Calculated properties

WMo7N8 in P2/m, +3% uniaxial strain along [100], other dimensions held
functional: r2SCAN
computed electronic band gap: 0.00 eV

TaMoSe4 in P-6m2
functional: r2SCAN+D3(BJ)
volume per atom: 21.2 Å3/atom

ReSnS4 in P2/m
functional: rev-vdW-DF2
heat of formation: -0.40 eV per atom

GaScO3 in P6_3/mmc, -2.4% biaxial strain in the (11-20) plane
functional: r2SCAN
lattice constant a: 3.248 Å
lattice parameter c: 11.47 Å
mass per unit volume: 5.033 g/cm3
mean distance to the closest neighbouring atom: 1.941 Å
shortest Ga–neighbor distance in the first coordination shell: 1.891 Å
distance from Ga to its farthest first-shell neighbor: 1.912 Å

TaTiPb2O6 in P4/mmm, on the lattice of Ba2TiTaO6
functional: PBE
net magnetic moment μ: 0.08 Bohr magnetons per atom

InSbSeTe2 in R3m, +1.5% uniaxial strain along [1-100]
functional: PET-OMat-S+D3(BJ) (machine-learned potential)
E(ε) − E(0): 0.845 meV per atom
uniaxial stress (+ tensile, − compressive): 0.656 GPa

Mg3V2As3 in R32
functional: PET-OMat-S (machine-learned potential)
lowest Γ-point phonon frequency excluding acoustic modes (imaginary reported as negative): -54.28 1/cm

Mn2SrBaO6 in Fm-3m
functional: PBEsol
remark: not the ground state
G_Hill: 115.5 GPa
aggregate Young's modulus Y (VRH): 285.9 GPa
elastic stiffness constant C11: 316.6 GPa
elastic stiffness constant C12: 113.9 GPa
elastic stiffness constant C44: 126.0 GPa
maximum local spin moment: 2.374 μB

SnSi5Ge6 in P-4m2, +1.12% shear strain between [110] and [001]
functional: PBEsol
remark: doubtful: the gap is so narrow that the bands may be inverted
conduction-band effective mass: 0.27 m₀

CuLaSbO in P4/nmm
functional: PBE
near-Fermi-level density of states (DOS, window half-width ≈ 0.2 eV): 0.323 states/eV per atom

Li2AgIn in F-43m
functional: PBEsol
heat of formation: -0.31 eV per atom

AlInMgO4 in Imma, +2% uniaxial strain along [001], other dimensions held
functional: PBEsol
mean distance to the closest neighbouring atom: 1.992 Å
shortest Al–neighbor distance in the first coordination shell: 1.942 Å
distance from Al to its farthest first-shell neighbor: 1.993 Å

Nb3Ta2C2N3 in Amm2, +1% biaxial strain in the (001) plane
functional: LAK
near-Fermi-level density of states (DOS, window half-width ≈ 0.2 eV): 0.496 states/eV per atom

BaBrI in P3m1
functional: LDA
elastic stiffness constant C33: 12.07 GPa
elastic stiffness constant C44: 5.67 GPa

cotunnite-type SrH2, -1.2% biaxial strain in the (001) plane
functional: PBE
volume per atom: 14.7 Å3/atom
measured: unstrained SrH2 (Pnma): volume 14.93 Å³/atom (293 K, diffraction)

NbBiC2 in P6_3mc
functional: PBE+D3(BJ)
volume per atom: 18.5 Å3/atom

TiPbBa2O6 in Pmm2, -3.6% uniaxial strain along [100]
functional: r2SCAN
distance from Pb to its farthest first-shell neighbor: 2.220 Å
mean lateral strain ε_lat: 1.251 %

Y3Na3Se5S in Cm, at 2 GPa
functional: r2SCAN
static relative permittivity: 12.0

Sn2CuPd in P-3m1
functional: PBEsol
remark: doubtful
lattice parameter c: 15.77 Å

Co3FeLi4O8 in R-3m
functional: PBE
volume per atom: 8.2 Å3/atom

Al10CoTa in R-3, -1.6% biaxial strain in the (0001) plane
functional: PBEsol
computed electronic band gap: 0.00 eV

WTaS2Se2 in P3m1, -0.75% biaxial strain in the (0001) plane
functional: rVV10
volume per atom: 20.5 Å3/atom

Cd5S2Se2Te in I-4m2
functional: PBE
remark: doubtful
m_h* (harmonic average over directions): 0.179 m₀

α′-InAg3 in Pm-3m
functional: r2SCAN
bulk modulus K: 91 GPa

alpha-Bi2O3 in P21/c
functional: AM05
m_h* (harmonic average over directions): 1.196 m₀

SnCa in Cmcm, +1% uniaxial strain along [001]
functional: PBE
computed electronic band gap: 0.00 eV

Sn2Ge5Se7 in C2/m
functional: PBEsol
volume per atom: 22.9 Å3/atom

Nb4Li2O11 in C2/m, at 12 GPa
functional: r2SCAN+D3(BJ)
volume per atom: 11.3 Å3/atom

TiNbPb2O6 in P4mm
functional: PBEsol
near-Fermi-level density of states (DOS, window half-width ≈ 0.2 eV): 0.269 states/eV per atom

Zn2Mg2SeTe3 in Fmm2
functional: PBE
computed electronic band gap: 1.51 eV

LaSb2As3 in P-6m2, +0.75% biaxial strain in the (10-10) plane
functional: r2SCAN
volume per atom: 26.7 Å3/atom

Sr2CaWO6 in Pmmn
functional: PW91
computed lowest direct band-gap energy E_dir: 2.970 eV
measured: Sr2CaWO6 (P21/c): band gap 3.6 eV (powder, diffuse reflectance)